Computed values

We ran HSE12 on tetragonal Ni2Rh3 (space group I4/mmm, no. 139) (remark: doubtful: the cells may be in different spin or electronic states, so their differences needn't come from the stated change) and found that its density of states within about 0.4 eV of the Fermi energy is 0.776 states/eV per atom.
We ran r²SCAN on an indium dopant on a germanium site (In_Ge) in monoclinic GeSb2Ti5 (space group C2/c, no. 15) (on 1 of 4 sublattice sites) and found that its density of states within about 0.4 eV of the Fermi energy is 0.820 states/eV per atom.
We ran HSE on N substituting for O (site 4 of 5) in BaSrTa2O7 (space group Immm) (1 in 28) (remark: doubtful: it includes the strain energy of another functional's geometry) and found that its substitution energy E_sub is 5.21 eV.
When the (100) surface of CaAg3In (space group I4mm) (10.3 Å film) is calculated with GGA-PBEsol, the vacuum work function is 3.71 eV.
We ran rMS-RPBEl on the (111) facet of cubic elemental iron (Fe) (space group Fm-3m, no. 225) (5.9 Å slab) and found that its calculated Eg is 0.00 eV. Experiment gives bulk Fe (Im-3m) a band gap of 0 eV (a metal, no gap).
We ran HSE on the (100) tetragonal La2MgO6Si surface (space group I4/m, no. 87) (8.0 Å slab) and found that its ionization energy is 6.91 eV.
We ran HSE on a neutral palladium vacancy (V_Pd) (next to 8 Mg and 2 Pd) in triclinic Mg9Pd3Sr (space group P-1, no. 2) (supercell size: 26 atoms) and found that its density of states within about 0.4 eV of the Fermi energy is 0.403 states/eV per atom.
We ran rVV10 on a 2D form of rhombohedral GeO3Sn (space group R-3, no. 148) (1-layer) and found that its directional harmonic mean hole mass ⟨1/mh*⟩⁻¹ is 1.286 m_0.
We ran HSE on a (100) thin film of AuNb2 (≈8 Å thick, Nb → W substitution at the outermost Nb sites) and found that its calculated Eg is 0.00 eV.
We ran WC on a neutral vanadium vacancy (Vac_V) (next to 6 Ga and 6 V) in tetragonal Ga3V5 (space group I-4m2, no. 119) (supercell size: 32 atoms, chemical potential limit: V-rich) (remark: doubtful: it includes the strain energy of another functional's geometry) and found that its E_form is 1.68 eV.
When In substituting for Sn in La4Ag3Sn (space group I4/mmm) (1 in 4) is calculated with GGA-PBEsol, the substitution energy E_sub is 0.68 eV.
When Ga substituting for Zn (next to 4 Te) in Zn5STe4 (space group Cm) (1 in 25) is calculated with r2SCAN+D3(BJ) (remark: doubtful: it includes the strain energy of another functional's geometry), the substitution energy E_sub is 1.44 eV.
We ran r²SCAN on WIr2Al (space group P4/mmm) and found that its mean atomic volume is 14.1 Å3/atom.
We ran HSE on the (001) orthorhombic BaGe3Sr surface (space group Cmcm, no. 63) (8.4 Å slab) and found that its vacuum work function is 3.09 eV.
When a rhenium dopant on a tungsten site (Re_W) in tetragonal Al5NbTiW (space group P4/mmm, no. 123) (on 1 of 4 sublattice sites) is calculated with r²SCAN, the density of states within about 0.4 eV of the Fermi energy is 0.554 states/eV per atom.
We ran HSE on triclinic K2Sb2SeTe3 (space group P1, no. 1) and found that its calculated largest energy gap near the Fermi level is 1.548 eV and its calculated HOMO-LUMO gap is 1.548 eV.